Computed values

| formula | space group | system | measured | functional | remark | result |
|---|---|---|---|---|---|---|
| wurtzite CdS | P63mc | on the r2SCAN+rVV10 structure | band gap = 2.44 eV (hexagonal (wurtzite), powder, UV-Vis diffuse reflectance) | HSE06 with spin-orbit coupling | - | theoretical direct gap Eg^dir 2.21 eV |
| senarmontite (antimony trioxide) | - | - | formation enthalpy = -708.8 kJ/mol (cubic, 298 K) | r2SCANh | - | enthalpy of formation -1.40 eV atom⁻¹ |
| chromium gallium carbide | P63/mmc | - | - | rVV10 | - | shear modulus of a randomly oriented polycrystal 109 GPa; tensile modulus (isotropic) 268 GPa; effective isotropic Poisson ratio 0.227; C11 294 GPa; C12 74.5 GPa; C13 109 GPa |
| covellite CuS | P63/mmc | - | formation enthalpy = -53.1 kJ/mol (298 K) | DFT-LDA | - | enthalpy of formation -0.26 eV atom⁻¹ |
| Li2In2SiSe6 | Cc | based on the r²SCAN-rVV10 crystal structure | band gap = 2.54 eV (powder) | evGW0 | - | theoretical E_gap 3.16 eV |
| rock-salt sodium chloride | - | - | NaCl (Fm-3m): highest zone-centre phonon = 164 cm⁻¹ (film, far-infrared transmission) | AM05 | without LO-TO splitting | highest Γ-point phonon frequency 151 1/cm |
| titanium tetrachloride | P21/c | - | volume = 29.62 Å³/atom (150 K, diffraction) | GGA-PBEsol | - | mean atomic volume 34.1 Å³/atom |
| thallium bismuth sulfide | R-3m | - | - | OFR2 | - | enthalpy of formation -0.46 eV atom⁻¹ |
| KV2O4(IO3)3 | Ima2 | - | - | vdW-DF-cx | - | theoretical direct gap Eg^dir 1.45 eV |
| alpha-calcium silicon nitride | - | - | - | B3LYP | - | enthalpy of formation -1.30 eV atom⁻¹ |
| BaLa2In2S7 | Pbam | - | - | vdW-DF2 | - | mean atomic volume 26.9 Å³/atom |
| cubic potassium cobalt fluoride | - | - | - | BLYP | - | theoretical direct gap Eg^dir 0.75 eV |